PdPu (space group #62)
functional: PBEsol
longitudinal speed of sound in a polycrystal: 2.878 km/s
transverse speed of sound in a polycrystal: 1.140 km/s
elastic Debye temperature: 137.9 K

RhKCs2Cl6 (space group #225)
functional: PET-OMat-S (machine-learned potential)
longitudinal speed of sound in a polycrystal: 3.037 km/s
transverse speed of sound in a polycrystal: 1.627 km/s
elastic Debye temperature: 171.3 K

BiFeCu (space group #129)
functional: PBEsol
longitudinal speed of sound in a polycrystal: 3.629 km/s
transverse speed of sound in a polycrystal: 1.909 km/s
elastic Debye temperature: 248.2 K

RhThSb (space group #216)
functional: MACE-MPA-0 (machine-learned potential)
longitudinal speed of sound in a polycrystal: 4.287 km/s
transverse speed of sound in a polycrystal: 2.149 km/s
elastic Debye temperature: 245.7 K

K3SeO4F (space group P-43m)
functional: PET-OMat-S (machine-learned potential)
longitudinal speed of sound in a polycrystal: 4.113 km/s
transverse speed of sound in a polycrystal: 2.137 km/s
elastic Debye temperature: 263.7 K

Fe3Ge (space group #225)
functional: MACE-MPA-0 (machine-learned potential)
longitudinal speed of sound in a polycrystal: 5.813 km/s
transverse speed of sound in a polycrystal: 2.917 km/s
elastic Debye temperature: 425.7 K

Ti2ZrHfAs2 (space group #63)
functional: PBEsol
longitudinal speed of sound in a polycrystal: 5.503 km/s
transverse speed of sound in a polycrystal: 3.024 km/s
elastic Debye temperature: 390.2 K

YCaSe2 (space group #123)
functional: PBEsol
longitudinal speed of sound in a polycrystal: 5.032 km/s
transverse speed of sound in a polycrystal: 2.917 km/s
elastic Debye temperature: 335.1 K

SnSr3S (space group #221)
functional: PET-MAD-S 1.6 (machine-learned potential)
longitudinal speed of sound in a polycrystal: 4.230 km/s
transverse speed of sound in a polycrystal: 2.502 km/s
elastic Debye temperature: 249.1 K

Co4PdPt3 (space group #99)
functional: PBEsol
longitudinal speed of sound in a polycrystal: 5.159 km/s
transverse speed of sound in a polycrystal: 2.776 km/s
elastic Debye temperature: 393.9 K

Ni (space group R-3m)
functional: PBEsol
longitudinal speed of sound in a polycrystal: 6.196 km/s
transverse speed of sound in a polycrystal: 3.233 km/s
elastic Debye temperature: 493.4 K
experiment: Ni (Fm-3m): longitudinal speed of sound = 6040 m/s (298 K), transverse speed of sound = 3 km/s (polycrystal, 295 K); Ni (fcc, Fm-3m): Debye temperature = 450 K

WMo15 (space group Pm-3m)
functional: EAM (force field)
longitudinal speed of sound in a polycrystal: 6.374 km/s
transverse speed of sound in a polycrystal: 3.416 km/s
elastic Debye temperature: 454.0 K